Calculated properties

* La4Zn2O (I4/mmm): r2SCAN meta-GGA resistivity at 300 K of a square wire 8 nm wide in r2SCAN, with any correction for spin-orbit coupling 82.5 μΩ cm, Drude lifetime of the electrons at 300 K in r2SCAN, with any correction for spin-orbit coupling 15.9 fs, phonon-limited resistivity at 77 K by Ziman's formula in r2SCAN, with any correction for spin-orbit coupling 10.47 μΩ cm, plasma energy in r2SCAN, with any correction for spin-orbit coupling 2.42 eV, rise of the phonon-limited resistivity with temperature at 300 K 0.349 % per K, ratio of the highest to the lowest resistivity by direction in r2SCAN, with any correction for spin-orbit coupling 1.12
* As2Te2Se (R-3m): HSE06 hybrid DFT computed least direct gap 0.94 eV
* Fe2Co5Ge (Pbam): r2SCAN meta-GGA density 8.74 g/cm³, energy above competing phases 97 meV/atom, cohesive energy 4.67 eV/atom, states at Fermi level 0.57 per eV per atom
* BiMgO3 (P2_1/c): r2SCAN meta-GGA shear modulus 65 GPa, Young's modulus 168 GPa
* SrCo2In9 (P6/mmm): r2SCAN meta-GGA volume 23.2 Å³ per atom
* half-Heusler ScNiBi (F-43m): r2SCAN+rVV10 density 8.78 g/cm³, energy above competing phases -139 meV/atom, cohesive energy 4.60 eV/atom
* HgGa4As4S (Cm), temperature: 300: Boltzmann equation in r2SCAN mean lattice thermal conductivity in r2SCAN at 300 K 4.14 W/(m K), lattice thermal conductivity in its worst direction at 300 K by the Boltzmann equation in r2SCAN 2.83 W/(m K), ratio of the best direction's lattice thermal conductivity to the worst's at 300 K by the Boltzmann equation in r2SCAN 2.06, mean width of the phonons, as a share of their frequency, at 300 K by the Boltzmann equation in r2SCAN 1.50 %, share of the lattice thermal conductivity that is tunnelling between modes at 300 K by the Boltzmann equation in r2SCAN 3.00 %
* LiSc4Al3 (R-3m): r2SCAN meta-GGA energy of formation -0.37 eV per atom
* In2SbAs (I-42d): Boltzmann equation in r2SCAN+rVV10 mean width of the phonons, as a share of their frequency, in r2SCAN with dispersion forces at 300 K 1.2 %
* perovskite NdRhO3 (Pnma): r2SCAN meta-GGA density 8.05 g/cm³, energy above competing phases -66 meV/atom
* La4Mg (I4/m), spin-orbit: if heavy: isotropic Eliashberg theory in r2SCAN superconducting temperature by isotropic Eliashberg theory 8.2 K
* Sr2La2MgTi3O12 (P1): G0W0 from r2SCAN, with spin-orbit coupling where it matters, at 300 K density-of-states mass of the electrons by G0W0 2.18 mₑ
* La2ZnTiO6 (P21/c), (111) surface: r2SCAN meta-GGA ionization potential 6.05 eV
* Y2Zn15Ga2 (R-3m), (12-32) surface: r2SCAN meta-GGA surface energy 1.16 J/m²
* Rb2KInF6 (Fm-3m): r2SCAN meta-GGA bulk modulus 38 GPa
* LiGaO2 (Pna21): HSE06 hybrid DFT computed least direct gap 5.09 eV, computed band gap with spin-orbit coupling 5.09 eV, density 4.18 g/cm³, energy above competing phases -100 meV/atom [expt.: band gap 5.6 eV (powder, optical band gap), density 4.19 g/cm³ (orthorhombic, class 2mm)]